## FeIrO4 [I41md], (100) surface
r²SCAN results
work function φ: 6.31 eV

## CuC₂N₄H₃ [P2₁/c]
r²SCAN+rVV10 results
volume: 9.0 Å3/atom
experiment: volume = 9.71 Å³/atom (293 K, diffraction)